DFT results

Task: estimate the r2SCAN+rVV10 result for Na4Pa3ScSe8 (space group R-3m, no. 166).
Answer: net moment 0.00 μB per atom

Task: estimate the DFT-r2SCAN result for Gd4O12Zr3 (space group P-1, no. 2).
Answer: net moment 0.00 μB per atom

Task: estimate the DFT-r2SCAN result for Sr5Zn (space group C2/m, no. 12).
Answer: net moment 0.01 μB per atom

Q: What does r2SCAN+U give for NiTiO3 (space group P1)?
A: The net moment is 0.07 μB per atom.
In the lab, NiTiO3 (R-3) shows a saturation moment per atom of 0.446 μB (in a saturating field, 1.5 K, pulsed-field magnetisation).